Na3InBi2 (P21/c): calculated and measured properties

### Volume
| source | value | notes |
|---|---|---|
| r2SCAN+rVV10 | 29.66 Å³/atom | calculated |
| measured | 30.25 Å³/atom | diffraction |